Within r2SCAN meta-GGA, B2 YZn in Pm-3m, cubic is found to have a density of 5.65 g/cm³, a cohesive energy of 3.19 eV/atom and a states at Fermi level of 0.92 per eV per atom.
trigonal Rb2CuRhCl6 (rubidium copper rhodium chloride) in P-3m1, trigonal was studied in HSEsol, where its magnetic moment equals 0.00 μB per atom.
CdBrCl in P-3m1 was studied in HSEsol, where its calculated least direct gap equals 4.23 eV, its density equals 4.47 g/cm³ and its energy above competing phases equals 6 meV/atom.
Within HSE06 hybrid DFT, NaPrO2 in I41/amd (remark: 4f levels left out) is found to have a calculated band gap of 4.82 eV.
KRuI3 in P63/mmc was studied in r²SCAN+rVV10, where its density equals 5.02 g/cm³ and its cohesive energy equals 3.00 eV/atom.
In the lab, NaAsS2 (P21/c) shows a volume of 23.00 Å³/atom (diffraction). NaAsS2 in P21/c was studied in r2SCAN meta-GGA, where its volume equals 23.6 Å³ per atom.
Within r²SCAN+rVV10, tetragonal Nb4N3 is found to have a magnetic moment of 0.00 μB per atom.
Pr2Mn2O7 in Fd-3m was studied in r²SCAN+U (remark: 4f levels left out), where its calculated band gap equals 1.23 eV.
Within r2SCAN meta-GGA, Heusler Fe2TiAl is found to have a volume of 12.1 Å³ per atom.
Within HSE06 hybrid DFT, cubic HgIr2O4 (mercury iridium oxide) in Fd-3m, cubic is found to have a calculated least direct gap of 1.21 eV.
Within rev-vdW-DF2, triclinic Cl4 H4 N4 in P-1, triclinic is found to have a magnetic moment of 0.00 μB per atom.
MnSbS2Br in C2/m was studied in r²SCAN+rVV10, where its formation energy equals -0.78 eV per atom.
Within r2SCAN meta-GGA, Na2RaSiO4 in P21 is found to have a magnetic moment of 0.00 μB per atom.
Experimentally, MnGa (L1_0, P4/mmm) has a saturation magnetisation of 0.78 T. Within r2SCAN meta-GGA, L10-ordered MnGa is found to have a largest atomic moment of 3.44 μB, a magnetisation of 0.00 T, a size of the spin polarisation at Fermi level of 0.0 % and a lead of parallel spins over the best other order of -72.6 meV per magnetic atom.
monoclinic Gd2MgIrO6 (gadolinium magnesium iridium oxide) in P21/c, monoclinic was studied in r2SCAN meta-GGA, where its volume equals 11.7 Å³ per atom.
Within HSEsol, SrY2Se4 in P2/m is found to have a volume of 29.4 Å³ per atom.
Within r2SCAN meta-GGA, orthorhombic Co1 H2 N1 Na2 in Immm, orthorhombic is found to have a calculated band gap of 0.00 eV.
tetragonal RbTlAu2I4 (rubidium thallium gold iodide) in I422, tetragonal was studied in r²SCAN+rVV10, where its formation energy equals -0.60 eV per atom.
Ca2Mn2AsCl5 in P-3m1 was studied in r²SCAN+U+rVV10, where its formation energy equals -1.92 eV per atom.
Within r2SCAN meta-GGA, monoclinic F2 Pr4 S5 in C2/m, monoclinic is found to have a volume of 22.4 Å³ per atom.
monoclinic PtIn2I8 (platinum indium iodide) in C2/m, monoclinic was studied in r²SCAN+rVV10, where its density equals 5.22 g/cm³, its energy above competing phases equals 50 meV/atom and its cohesive energy equals 2.54 eV/atom.
LuOCl in R-3m was studied in DFT (PBE), where its volume equals 20.6 Å³ per atom.
When AgGaS2 (I-42d) is measured, the volume is 21.15 Å³/atom (diffraction). Within r²SCANh, chalcopyrite AgGaS2 is found to have a volume of 21.5 Å³ per atom.
In the lab, H2 Mn1 O5 P1 (C2/c) shows a volume of 9.05 Å³/atom (4 K, diffraction). monoclinic H2 Mn1 O5 P1 in Cc, monoclinic was studied in r²SCAN+U+rVV10, where its volume equals 9.6 Å³ per atom.
Within r2SCAN meta-GGA, rhombohedral Y4Rh9Si5 (yttrium rhodium silicide) in R-3m, rhombohedral is found to have a volume of 16.3 Å³ per atom.
orthorhombic RbTiF4 (rubidium titanium fluoride) in Pmma, orthorhombic was studied in r²SCAN+rVV10, where its volume equals 15.8 Å³ per atom.
Within HSEsol, tetragonal KMgTlSb2 (potassium magnesium thallium antimonide) in I-4m2, tetragonal is found to have a formation energy of -0.33 eV per atom.
Within r²SCAN+U, tetragonal Cs2Ta2VO8 (cesium tantalum vanadium oxide) in P4bm, tetragonal is found to have a largest atomic moment of 0.73 μB, a magnetisation of 0.00 T and a lead of parallel spins over the best other order of -1 meV per magnetic atom.
Within HSEsol, tetragonal MgInAlTe4 (magnesium indium aluminum telluride) in I-4, tetragonal is found to have a calculated band gap of 2.25 eV.
Ca2ZnMn3N4 in P3m1 was studied in r²SCAN+rVV10, where its density equals 4.89 g/cm³, its cohesive energy equals 4.29 eV/atom and its states at Fermi level equals 0.005 per eV per atom.
Within r2SCAN meta-GGA, CsFeBr2F in I4/mmm is found to have a largest atomic moment of 3.36 μB, a magnetisation of 0.00 T and a lead of parallel spins over the best other order of -1 meV per magnetic atom.
As measured, Ba2 Cl2 Cu3 O4 (I4/mmm) has an ordered moment of 0.58 μB (for Cu, 5 K, neutron powder diffraction). Within r²SCAN+rVV10, tetragonal Ba2 Cl2 Cu3 O4 in I4/mmm, tetragonal is found to have a largest atomic moment of 0.64 μB, a magnetisation of 0.00 T and a lead of parallel spins over the best other order of -53 meV per magnetic atom.